hexagonal FeInO3 / r2SCAN+U / density 6.14 g/cm³ / energy above competing phases 11 meV/atom
Ag3Cu3P2S8 in P1, (01-1) surface / r2SCAN / surface energy 0.19 J/m²
half-Heusler ScRhTe / r2SCAN / density 7.40 g/cm³ / energy above competing phases -83 meV/atom / cohesive energy 5.11 eV/atom
C3 Hf2 Ta2 in R-3m, #166 / PBEsol / magnetic moment 0.00 μB per atom
Ca3SiBr2 in C2/m / HSE06 / computed band gap 1.04 eV
Fe2 Ga3 Mn4 in C2/m, #12, double counting: fixed, bands: pbesol, kelvin: 600 / PBEsol+DMFT at 600 K with a fixed double counting, paramagnetic / paramagnet's gap by DMFT 0.0 eV / paramagnet's largest lasting local moment along one axis by DMFT 3.01 μB / largest instantaneous local moment along one axis by DMFT 3.31 μB
tin(IV) oxide (SnO2) in I-42d, #122 / HSE06 / computed least direct gap 4.01 eV; vs observed: SnO2 (P42/mnm): band gap = 3.7 eV (n-type)
quadruple perovskite LaCu3Ru4O12 / the RPA on formation and cohesion (on r2SCAN's orbitals) / formation energy by the RPA -1.27 eV per atom
Cs2 F5 V1 in P4/mmm, #123 / r2SCAN+U / computed least direct gap 2.04 eV
TaW4Si10 in I4/mmm / r2SCAN / density 9.74 g/cm³ / energy above competing phases 16 meV/atom / cohesive energy 6.09 eV/atom / states at Fermi level 0.14 per eV per atom
Ti6AuGa5 in Immm / r2SCAN / volume 15.7 Å³ per atom
AgAlGeTe4 in I-4, (101) surface / r2SCAN / surface energy 0.37 J/m²
Y2S3 in R-3c / diffusion Monte Carlo on cohesion (with LDA's fixed nodes) / cohesive energy by diffusion Monte Carlo 5.91 eV per atom; vs observed: Y2S3 (P21/m): cohesive energy = 5.91 eV per atom (heats of formation)
cobalt titanium trioxide (CoTiO3) in R-3, #148 / r2SCAN / volume 10.2 Å³ per atom; vs observed: volume = 10.31 Å³/atom (diffraction)
Al1 O3 Rb3 in C2/m, #12 / diffusion Monte Carlo on cohesion (with LDA's fixed nodes) / cohesive energy by diffusion Monte Carlo 4.15 eV per atom
O4 Sc1 Y1 in Cm, #8 / r2SCAN / bulk modulus 172 GPa